Simulation summary

rhombohedral Na2TaNbO6 (space group R3, #146) | RPBE | me* 0.62 m_0
tetragonal MnFe2Co (space group P4mm, #99), (110) face, film thickness 6.0 Å | DFT (r2SCAN) (remark: doubtful: it includes the strain energy of another functional's geometry) | surface energy γ 2.3 J/m^2
orthorhombic Sc3Hf2ZrFeTe2 (space group Amm2, #38) | DFT (PBE) (remark: doubtful) | total magnetic moment per atom 0.1 μ_B/atom
tetragonal YOCl, (100) face, film thickness 9.8 Å | DFT (PBE) | calculated minimum vertical band gap 4.552 eV
W3MoS8 (space group P-6m2) | HSE06@PBE | calculated largest Eg near the Fermi energy 1.351 eV | calculated E_LUMO − E_HOMO 1.351 eV; vs measured: Mo0.25W0.75S2 (alloy, P63/mmc): band gap 2.27 eV (1 layer, 300 K, scanning tunnelling spectroscopy)
monoclinic HfTiS2Se2 (space group Pm, #6), sheet, 1 monolayer | DFT (PBE) (remark: doubtful) | density of states N(E) averaged over approximately EF ± 0.2 eV 0.122 states/eV per atom
tetragonal IrCuAl4 (space group I422, #97), (100) face, film thickness 12.2 Å | DFT (PBE) | surface energy γ 1.5 J/m^2
trigonal TiSn3Se8 (space group P-3m1, #164), neutral Cu_i, supercell size: 36 atoms | DFT (LDA) | calculated E_LUMO − E_HOMO 0.000 eV
rhombohedral Nb2CN (space group R-3m, #166), (10-10) face, film thickness 4.5 Å | DFT (LDA) | mean distance to the closest neighbouring atom 2.018 Å | extent of the slab's atomic coordinates along the surface normal 3.554 Å | smallest interatomic separation 1.968 Å
monoclinic RhMnS4 (space group P21/c, #14), (010) face, film thickness 8.2 Å | DFT (PBEsol) (remark: doubtful) | surface energy γ 1.3 J/m^2
rhombohedral ordered AlSe0.5S0.5 (space group R3m, #160), sheet, 2 layers thick | PBEsol+D3 | calculated E_gap 1.6 eV
inverse Heusler Mn2RuSi (space group F-43m) | MACE-MPA-0 (machine-learned potential) | cell volume per atom 12 Å3/atom
gamma-Si3N4 (space group Fd-3m), Fe substituting for Si (6-fold site), 16.7% Fe | DFT (PBEsol) | lattice parameter a 7.799 Å | mean distance between the dopant and its 6 nearest neighbours 1.931 Å | relative change in volume per atom 1.266 %
trigonal BeZn2S3 (space group P3m1, #156), neutral Be_i, supercell size: 24 atoms | DFT (LDA) | calculated largest Eg near the Fermi energy 0.929 eV | calculated E_LUMO − E_HOMO 0.929 eV
CdI2-type MgBr2 | PBE+D3 | calculated minimum vertical band gap 4.449 eV; vs measured: band gap 8.2 eV
α-cristobalite SiO2 (space group P41212), neutral F interstitial, 24-atom cell, O-rich | DFT (LDA) | formation energy 0.2 eV